Calculated properties

* Sr2ScTaO6 (P21/c): DFT-r2SCAN volume 13.1 Å³ per atom
* NiFe₂F₆ (C2/m): r2SCAN+U volume 11.2 Å³ per atom
* NiSnF₄ (Fdd2): r2SCAN+U volume 14.0 Å³ per atom
* Ti₄Re₃Pt (Im3̄m): DFT-PBE volume 15.2 Å³ per atom
* PbF₄ (I4₁/amd): DFT-r2SCAN volume 13.2 Å³ per atom; vs measured: PbF4 (I4/mmm): volume 14.48 Å³/atom (diffraction)
* Na₃Mn₄Pd₈O₂₄ (C2/m): r2SCAN+U volume 13.6 Å³ per atom
* LiEu₂CuN₂ (P4₂/mnm): DFT-r2SCAN volume 16.2 Å³ per atom
* CsPdBr₃ (Pm3̄m): DFT-HSE06 volume 29.3 Å³ per atom
* NaRuWO₆ (R3): r2SCAN+rVV10 volume 11.8 Å³ per atom
* Hf3TiNi2 (Fmm2): DFT-PBE volume 17.3 Å³ per atom
* KNiCl₃ (Pm3̄m): r2SCAN+U volume 22.5 Å³ per atom; vs measured: KNiCl3 (P63cm): volume 23.80 Å³/atom (diffraction)
* ThCo₃B₂ (P6/mmm): DFT-r2SCAN volume 11.3 Å³ per atom
* α-NiAs₂: DFT-r2SCAN volume 16.0 Å³ per atom; vs measured: volume 16.03 Å³/atom (diffraction)
* NaLiCrO₄ (Cmcm): DFT-PBE volume 13.1 Å³ per atom
* LiGaSn₂ (I4₁/amd): DFT-r2SCAN volume 25.2 Å³ per atom
* Th3Os3Ir4B2 (R3m): DFT-r2SCAN volume 16.5 Å³ per atom
* Li4AgI5 (R3m): r2SCAN+rVV10 volume 29.3 Å³ per atom
* YAsTe (Pnma): r2SCAN+rVV10 volume 25.1 Å³ per atom
* Be6C2N (I4/mmm): DFT-r2SCAN volume 6.7 Å³ per atom
* V2Ru3Ge2 (R3m): DFT-PBE volume 14.8 Å³ per atom
* NaLi2AsS4 (Pmn21): DFT-r2SCAN volume 21.8 Å³ per atom
* Co₂TiTa₂Te₄ (P3̄m1): r2SCAN+rVV10 volume 21.5 Å³ per atom
* FeCuAl2 (I4/mmm): DFT-r2SCAN volume 12.8 Å³ per atom
* ScAuZn (Cmcm): DFT-r2SCAN volume 17.9 Å³ per atom